compound	symmetry	case	functional	remark	result	experiment
Ti2PtNiGe2	P-4m2	As substituting for Ge, 1 in 8	r²SCAN+SOC	doubtful: it includes the strain energy of another functional's geometry	substitution energy 0.18 eV	-
Pb2O3	Pnma	-	r²SCAN+rVV10	-	volume 14.8 Å³ per atom	Pb2O3 (P21/c): volume = 15.28 Å³/atom (diffraction)